Formula & Symmetry & Case & Functional & Remark & Result & expt. \\
\hline
Mg5Zn2O7 & R-3m & -1.5% uniaxial strain along [11-20] & DFT (PBEsol) & - & mean atomic volume 9.4 Å³ per atom & - \\
ordered Sn$_{0.5}$Ge$_{0.5}$S$_{0.5}$Se$_{0.5}$ & - & 2D sheet, +1% uniaxial strain along a shortest lattice vector & WC & - & reciprocal of the direction-averaged inverse hole effective mass 0.189 m_0 & - \\
theta-Al$_{2}$O$_{3}$ & - & -1.6% biaxial strain in the (001) plane & CHGNet 0.3.0 (machine-learned potential) & - & mean atomic volume 9.5 Å³ per atom & unstrained Al2O3 (C2/m): volume 9.37 Å³/atom (diffraction) \\
LaB$_{6}$ & Pm-3m, No. 221 & - & r2SCAN meta-GGA & - & formation enthalpy -0.63 eV atom⁻¹ & formation enthalpy -0.5928 eV/atom (298 K, solution calorimetry in Pt) \\
LiBPbO$_{4}$ & I-4, No. 82 & - & DFT (PBE) & - & C13 55.08 GPa; C33 91.48 GPa; C44 40.23 GPa; Poisson's ratio (Voigt–Reuss–Hill average) 0.295; speed of sound (longitudinal, polycrystalline) 4.562 km s⁻¹; transverse wave speed c$_{T}$ in a polycrystalline solid 2.459 km s⁻¹ & - \\
HfNb$_{7}$C$_{2}$N$_{6}$ & Pmm2, No. 25 & at 10 GPa & DFT (PBE) & - & cell parameter a 4.381 Å; lattice parameter b 4.386 Å; c lattice constant 8.910 Å; theoretical density 9.088 g/cm³; avg. NN distance r$_{NN}$ 2.191 Å; minimum distance from Hf to its nearest neighbors 2.192 Å & - \\
NaPO$_{3}$ & R-3c, No. 167 & - & DFT (PBE) & - & reciprocal of the direction-averaged inverse hole effective mass 1.570 m_0 & - \\
D0a TaNi$_{3}$ & - & +1% uniaxial strain along [001] & SevenNet-0 (machine-learned potential) & - & mean atomic volume 12.4 Å³ per atom & unstrained TaNi3 (Pmmn): volume 12.22 Å³/atom (diffraction) \\
Y$_{2}$ScBN$_{4}$ & Cm, No. 8 & - & MACE-MPA-0 (machine-learned potential) & - & lowest optical-branch frequency at the BZ center (negative for an imaginary mode) -62.10 cm^-1 & - \\
ordered Mg$_{0.125}$Hg$_{0.875}$O & P3m1, No. 156 & - & SevenNet-0 (machine-learned potential) & without LO-TO splitting & highest Γ-point phonon frequency 509 cm^-1 & - \\
AgCoO$_{2}$ & P4/mmm, No. 123 & at 8 GPa & DFT (PBE) & not the ground state & mean atomic volume 10.8 Å³ per atom & - \\
Cs$_{2}$RbCoF$_{6}$ & P-1, No. 2 & - & r2SCAN meta-GGA & - & largest local spin magnetic moment μ$_{spin}$ 3.240 Bohr magnetons & - \\
HfNbSe4 & P2/m & - & r2SCAN+D3(BJ) & - & electronic DOS in a window of about ±0.2 eV centered on the Fermi energy 0.408 states/eV per atom & - \\
Ag3Ga4 & I4/mmm & - & DFT (PBEsol) & - & mean atomic volume 17.0 Å³ per atom & - \\
DyNiSb & F-43m, No. 216 & - & HSE06 hybrid DFT & - & largest local spin magnetic moment μ$_{spin}$ 5.029 Bohr magnetons & - \\
Cu$_{2}$BiSbS$_{4}$ & P2$_{1}$/m, No. 11 & -2.4% uniaxial strain along [010] & DFT (PBE) & - & CBM effective mass 0.48 m_0 & - \\
SnGe$_{6}$Pb & Pm, No. 6 & -2% biaxial strain in the (100) plane & r2SCAN meta-GGA & doubtful: the k-mesh, or the interpolation on it, may be too coarse & electronic DOS in a window of about ±0.2 eV centered on the Fermi energy 0.075 states/eV per atom & - \\
ordered Sn$_{0.2}$Si$_{0.3}$Ge$_{0.5}$ & R3m, No. 160 & - & r2SCAN meta-GGA & doubtful: it includes the strain energy of another functional's geometry & formation enthalpy 0.08 eV atom⁻¹ & - \\
CaSi$_{2}$ & P6/mmm, No. 191 & on the lattice of BaSi2 & PET-OMAD-S (machine-learned potential) & - & C11 15.57 GPa; C12 93.43 GPa; C13 -0.09 GPa; C33 27.11 GPa; C44 3.29 GPa & - \\
La2FeAlO6 & R-3 & -4.5% uniaxial strain along [0001] & TPSS & - & electronic DOS in a window of about ±0.2 eV centered on the Fermi energy 0.469 states/eV per atom; spin polarisation near the Fermi level -100 %; largest local spin magnetic moment μ$_{spin}$ 0.866 Bohr magnetons & - \\
BaSrAsI & R3m, No. 160 & - & PET-OMAD-S (machine-learned potential) & - & C44 15.37 GPa; Poisson's ratio (Voigt–Reuss–Hill average) 0.261; speed of sound (longitudinal, polycrystalline) 3.052 km s⁻¹; transverse wave speed c$_{T}$ in a polycrystalline solid 1.737 km s⁻¹; Θ$_{D}$ (elastic) 171.8 K & - \\
WHf$_{2}$SiO$_{8}$ & P2, No. 3 & - & DFT (PBE) & - & theoretical density 8.815 g/cm³; avg. NN distance r$_{NN}$ 1.900 Å; cell parameter a 4.614 Å; lattice parameter b 5.511 Å; c lattice constant 5.174 Å; conventional-cell β 93.74 deg & - \\
HfTaCN & P3m1, No. 156 & - & DFT (PBE) & - & mean atomic volume 11.9 Å³ per atom & - \\
GaNO$_{4}$ & I-4, No. 82 & on the lattice of AlNO4 & mBJ & - & theoretical energy gap 7.16 eV & - \\